DFT results

Crystal	Symmetry	Case	Functional	Result	expt.
PtScTm	I4/mmm	-	r²SCAN	ρ 10.22 g/cm3; density of states at the Fermi level 1.184 per eV per atom	-
HfIrSi	Pnma	(210) facet	r²SCAN	surface formation energy 2.2 J/m2	-
CsTa3Se6	P-31m	-	PBE	ΔH<sub>f</sub> -0.9 eV per atom	-
BeGa2I4	P21	(10-1) surface, against: Si	r2SCAN+rVV10	ionization energy (IE) calculated with a semilocal XC functional 5.60 eV; electron affinity at the semilocal level 3.00 eV	-
Mg-doped CuGaO<sub>2</sub> (10^16.6 cm⁻³) grown at 880 °C with an anion share of 1 and a Cu share of 1	-	-	r2SCAN	acceptor ionization energy 0.452 eV	-
BaRh<sub>2</sub>Sb<sub>2</sub>	I4/mmm	(001) facet	r2SCAN+rVV10	work function Φ 1.6 eV	-
LiAlO2	I-42d	-	r²SCAN	ΔH<sub>f</sub> -2.9 eV per atom	LiAlO2 (P41212): formation enthalpy -1190 kJ/mol, or -3.08 eV/atom (298 K, Kubaschewski's thermochemical tables)
AsS<sub>4</sub>Tl<sub>3</sub>	Pnma	-	r2SCAN+rVV10	ρ 6.23 g/cm3; decomposition energy ΔE<sub>d</sub> (compound minus competing phases) -29 meV/atom; E<sub>coh</sub> 3.18 eV per atom	density 6.2 g/cm³